First-principles data

compound  space group  case  measured  method  volume per atom [Å³/atom]
Al3InP4  P-43m, cubic  -  -  DFT (LDA)  21
MnSeO5  C2/c, monoclinic  -  -  PBE+U  13
Co4SiGe  P-6m2, hexagonal  -  -  MACE-MPA-0 (machine-learned potential)  11
NbTiN2  P4/mmm, tetragonal  +2% (100) biaxial strain  -  rev-vdW-DF2  11
palladium(II) selenide  P4_2/m, tetragonal  +2% strain applied along the [100] axis  unstrained PdSe (P42/mbc): volume 19.50 Å³/atom (153 K, diffraction)  MACE-MPA-0 (machine-learned potential)  21
YSc2AlN4  C2, monoclinic  -  -  DFT (PBEsol)  11
CoFeNi2  P4mm, tetragonal  +2% strain applied along the [001] axis  -  DFT (PBE)  11
In2Ga2AlSb5  Imm2, orthorhombic  -  -  SevenNet-l3i5 (machine-learned potential)  32
ZrCoAs  P-42m, tetragonal  -  -  DFT (r2SCAN)  17
InAu3O2  Pmma  -  -  DFT (PBE)  20
HfMoN2  P4/mmm, tetragonal  -  -  SevenNet-0 (machine-learned potential)  11
AlBAs2  C2/m, monoclinic  -  -  rev-vdW-DF2  18
Ga5P2As2Sb  R3m, rhombohedral  -  -  GFN1-xTB (tight binding)  24
Na2LiS3  Amm2, orthorhombic  -  -  DFT (PBE)  21
GeSb2Se4  I-4m2, tetragonal  -  -  rev-vdW-DF2  26
HfSiS  P4/nmm, tetragonal  +2% (001) biaxial strain  unstrained HfSiS (P4/nmm): volume 16.52 Å³/atom (diffraction)  MACE-MPA-0 (machine-learned potential)  17
silicon-III  -  -  volume 18.26 Å³/atom (diffraction)  GFN1-xTB (tight binding)  20
ZnNb2Se6  P4_2/mnm, tetragonal  at p = 2 GPa  -  DFT (PBEsol)  23
rhombohedral antimony  R-3m, rhombohedral  at p = 1.5 GPa  Sb (R-3m) at ambient pressure: volume 29.96 Å³/atom (4 K, diffraction)  DFT (PBE)  31
SnSi2  P3m1  -  -  DFT (PBE)  25
Rb2Sn2Cl3I3  Pmmm, orthorhombic  at p = 2 GPa  -  PET-OMat-S (machine-learned potential)  39
CdZnH2F2  Cmmm, orthorhombic  -  -  DFT (PBEsol)  12
PtAgRhAl  Pmmm  -  -  PET-OMat-S (machine-learned potential)  15
copper indium diselenide  R3m, rhombohedral  -2.25% (10-10) biaxial strain  unstrained CuInSe2 (I-42d): volume 24.29 Å³/atom (diffraction)  DFT (PBE)  25